Simulation summary

Rb2ZnSnTe4 (I-42m) / AK13 / theoretical lowest direct bandgap: 1.681 eV
C14H10Br2 (P21/c) / rVV10 / theoretical lowest direct bandgap: 3.127 eV
yttrium vanadate (I4$_1$/amd) / DD-RSH-CAM / theoretical lowest direct bandgap: 6.102 eV [experiment: band gap 3.8 eV]
elemental fluorine (I4/m), pressurized to 4 GPa / HSE06+D3(BJ) / theoretical lowest direct bandgap: 6.009 eV
C$_6$H$_{18}$Si$_2$Po (C2/c) / HSE06+D3 / theoretical lowest direct bandgap: 4.492 eV
monoclinic zirconium(IV) oxide (P2$_1$/c), under +2.25% shear between [100] and [010] / HSE06 / theoretical lowest direct bandgap: 5.342 eV / ΔE vs. the undeformed cell: 2.441 meV/atom / shear stress τ: 2.960 GPa [experiment: unstrained ZrO2 (monoclinic, P21/c): smallest direct gap 5.3 eV (electron energy loss spectroscopy)]
CuGePS (R3m), +4.5% shear strain between [0001] and [1-100] / HSE06 (remark: doubtful) / theoretical lowest direct bandgap: 0.628 eV
MgZnO$_2$ (P3m1), -3% uniaxial strain parallel to [11$\bar{2}$0] / HSE06 / theoretical lowest direct bandgap: 3.454 eV [experiment: MgZnO2 (alloy, P63mc): band gap 4.5 eV (film)]
Cs$_2$BaPb$_2$Te$_4$ (C2/m), under +3.6% shear between [001] and [010] / HSE06 / theoretical lowest direct bandgap: 1.424 eV / directionally averaged hole effective mass (harmonic mean): 0.933 mₑ / ΔE vs. the undeformed cell: 0.995 meV/atom / shear stress τ: 0.193 GPa
Sr$_2$CoSbO$_6$ (I4/m) / HSE06 (remark: not the ground state; doubtful: the run may have ended in a false, metastable or unconverged electronic or spin state) / theoretical lowest direct bandgap: 2.373 eV / maximum local spin moment: 0.000 Bohr magnetons
diantimony trisulfide (R$\bar{3}$c), at the lattice parameters of Sb$_2$Se$_3$ / HSE06 / theoretical lowest direct bandgap: 1.649 eV [experiment: unstrained Sb2S3 (Pnma): smallest direct gap 1.72 eV (single crystal, optical absorption)]
SrMg$_4$O$_5$ (C2/m), (001) biaxial strain, ε = +1.5% / HSE06 / theoretical lowest direct bandgap: 5.003 eV
Ge$_3$Si$_3$N$_8$ (R3), +3% uniaxial strain parallel to [0001] / GW (G0W0 from r2SCAN) / theoretical lowest direct bandgap: 4.916 eV
orthorhombic silicon(IV) selenide (Ibam), (001) biaxial strain, ε = -3% / HSE06@PBE / theoretical lowest direct bandgap: 2.784 eV
Ba2CdF6 (I4/mmm), on the lattice of Ba2MgF6 / AM05 / theoretical lowest direct bandgap: 5.519 eV
CsMg$_3$CdSb$_3$ (Pmm2) / SCAN0 / theoretical lowest direct bandgap: 1.974 eV